| Compound | Symmetry | Case | Method | Result | experimental value |
|---|---|---|---|---|---|
| ScYN2 | C2/m, No. 12 | -0.8% uniaxial strain parallel to [100] | PBEsol | longest distance from Y to its first shell of neighbours 2.427 Å; mean transverse strain 0.167 % | - |
| rutile ZnF2 | P42/mnm | +3% uniaxial strain along [001] | PBE | mean electron mass 0.43 m_e | - |
| Ga2In2P3Sb | Pm, No. 6 | - | SevenNet-0 (machine-learned potential) | energy of formation -0.22 eV/atom | - |
| MoW2O9 | Cmmm, No. 65 | +1.5% uniaxial strain parallel to [010] | PBE | lattice constant a 7.436 Å; lattice constant b 13.09 Å; lattice constant c 3.827 Å; density 5.420 g/cm³; mean distance to the nearest neighbour 1.919 Å; shortest distance from O to its first shell of neighbours 1.913 Å | - |
| Nb2TaN3 | Amm2, No. 38 | +0.75% uniaxial strain parallel to [100] | PBEsol | volume 10.7 Å³/atom | - |
| Ce3ZrO8 | C2/m | -0.75% biaxial strain in the (100) plane | PET-OMat-S (machine-learned potential) | volume 12.9 Å³/atom | - |
| Ga4Sb3Bi | P-43m | +2.4% biaxial strain in the (001) plane | PBEsol | density of states within about 0.2 eV of the Fermi level 0.034 states/eV per atom | - |
| MgO2 | R-3m | - | HSE06@PBE | calculated band gap 4.48 eV | MgO2 (Pa-3): optical gap 4.41 eV (nanostructure, UV-Vis absorption) |
| 8H-silicon carbide | P63mc, No. 186 | -0.5% uniaxial strain parallel to [1-100] | PET-OMAD-S (machine-learned potential) | energy relative to the unstrained cell 0.330 meV/atom; uniaxial stress, positive in tension -2.116 GPa | - |
| MoCu5 | P6322 | - | r2SCAN | energy of formation 0.31 eV/atom | - |
| SnMgO2 | - | 2D sheet | PBEsol | energy of formation -1.76 eV/atom | - |
| Pb2AlPtLa2 | Imm2, No. 44 | - | PET-OMAD-S (machine-learned potential) | volume 27.2 Å³/atom | - |